Computed values

Compound	Space group	System	Functional	Calculated lowest direct band-gap energy E_dir [eV]	experiment
lithium strontium silver arsenide LiSr2AgAs2	P-6m2	-	AM05	0.258	-
Al4As3Bi	P-43m	-	hybrid DFT (HSE06)	1.002	-
HgSc2SeTe3	P1	-	optPBE-vdW	1.270	-
Hf3N4	C2/m	-2.25% biaxial strain in the (001) plane	vdW-DF2	1.123	unstrained Hf3N4 (I-43d): band gap 1.8 eV (at an unstated temperature, by x-ray absorption and emission)
TaS2H	R3m	-	HSE06+D3(BJ)	2.860	-
Rb2SF4Cl2	I4/mmm	fixed Cs2SF4Cl2 cell	HSE03	2.974	-
ringwoodite (Mg2SiO4)	-	-	hybrid DFT (HSE06)	7.035	Mg2SiO4 (forsterite, Pnma): band gap 8.7 eV (300 K, normal-incidence specular reflectance)
scandium niobium oxide ScNbO4	C2/m	(001)-plane biaxial strain: +1.6%	GW (G₀W₀@PBEsol)	5.547	ScNbO4 (P2/c): optical gap 4.8 eV (from a fit with excitons, not a Tauc plot, at room temperature, by diffuse reflectance, on a powder)
beta-Y2Si2O7	C2/m	-1% biaxial strain in the (001) plane	MGGAC	5.839	-
zinc-blende MgS	-	-	DFT-LDA	3.409	-
hexagonal diamond Si	P63/mmc	(0001) plane strained biaxially by +1.5%, remaining dimensions unchanged	hybrid DFT (HSE06)	1.473	unstrained Si (phase not stated): smallest direct gap 3.4 eV (4.2 K, at Γ point)
Li2CN2	R-3m	-	RS-DDH	6.937	-